{"formula": "PtPdNi2Si4", "sg": "Pm", "case": "uniaxial [010] strain of +0.75%", "xc": "GGA-PBEsol", "longest Si bond length in the first coordination shell [Å]": 2.743, "average lateral strain [%]": -0.291}
{"formula": "w-BN", "sg": "P63mc", "case": "-0.8% biaxial strain in the (11-20) plane", "xc": "GFN1-xTB (tight binding)", "conduction-band effective mass [m_0]": 0.98}
{"formula": "CdPtInPb", "sg": "F-43m", "xc": "PET-OMat-S (machine-learned potential)", "elastic stiffness constant C11 [GPa]": 58.69, "elastic stiffness constant C12 [GPa]": 67.20, "elastic stiffness constant C44 [GPa]": -79.79}
{"formula": "Pb2RuTaO6", "sg": "P4/mmm", "case": "-1% uniaxial strain along [001]", "xc": "GGA-PBEsol", "DOS near EF (about ±0.2 eV) [states/eV per atom]": 0.322, "DOS spin polarization near EF [%]": -36.38, "max. atomic spin moment ms [μB]": 0.695, "strain energy [meV/atom]": 1.454, "uniaxial tensile stress (negative in compression) [GPa]": -3.455}
{"formula": "ZrTiCrN3", "sg": "P3m1", "xc": "GGA-PBE", "remark": "not the ground state", "magnetic moment [μB/atom]": 0.34}
{"formula": "ThBi2", "sg": "P4/nmm", "case": "at 4 GPa", "expt.": "ThBi2 (P4/nmm) at ambient pressure: volume = 31.27 Å³/atom (diffraction)", "xc": "PET-OMat-S (machine-learned potential)", "V/N [A^3/atom]": 30.7}
{"formula": "K2GeAs2", "sg": "Ibam", "case": "(001) plane strained biaxially by +3%, remaining dimensions unchanged", "xc": "GGA-PBEsol", "theoretical Eg (direct) [eV]": 0.906}
{"formula": "copper gallium sulfide", "sg": "P6_3/mmc", "expt.": "CuGaS2 (I-42d): volume = 18.75 Å³/atom (diffraction)", "xc": "GGA-PBEsol", "V/N [A^3/atom]": 19.0}
{"formula": "Ti3Nb2N5", "sg": "Immm", "case": "+1% equibiaxial strain in (001)", "xc": "GGA-PBE", "DOS near EF (about ±0.2 eV) [states/eV per atom]": 0.470}
{"formula": "Th2N2Se", "sg": "I4/mmm", "xc": "mBJ", "theoretical Eg (direct) [eV]": 2.644}
{"formula": "manganese(II) fluoride", "sg": "P4_2/mnm", "case": "lattice fixed to that of NiF2", "expt.": "unstrained MnF2 (rutile, P42/mnm): band gap = 9.0 eV, ordered moment = 5 μB (for Mn)", "xc": "HSE06", "theoretical Eg (direct) [eV]": 4.960, "max. atomic spin moment ms [μB]": 4.605}
{"formula": "K3YMn2O6", "sg": "Pnnm", "xc": "PBE+U", "cell parameter a [Å]": 7.145, "b-axis length [Å]": 10.91, "lattice parameter c [Å]": 6.006}
{"formula": "BaSrF4", "sg": "P4/mmm", "xc": "LDA", "remark": "doubtful", "hole effective mass (harmonic mean over directions) [m_0]": 2.646}
{"formula": "HfZrO4", "sg": "R-3m", "xc": "r²SCAN", "E_f [eV per atom]": -3.80}
{"formula": "SnGe2Se2Te", "sg": "P3m1", "xc": "PET-OMat-S (machine-learned potential)", "remark": "doubtful: it includes the strain energy of another functional's geometry", "E_f [eV per atom]": -0.23}
{"formula": "CuBiSeCl2", "sg": "Cmcm", "xc": "MS2", "conduction-band effective mass [m_0]": 0.38}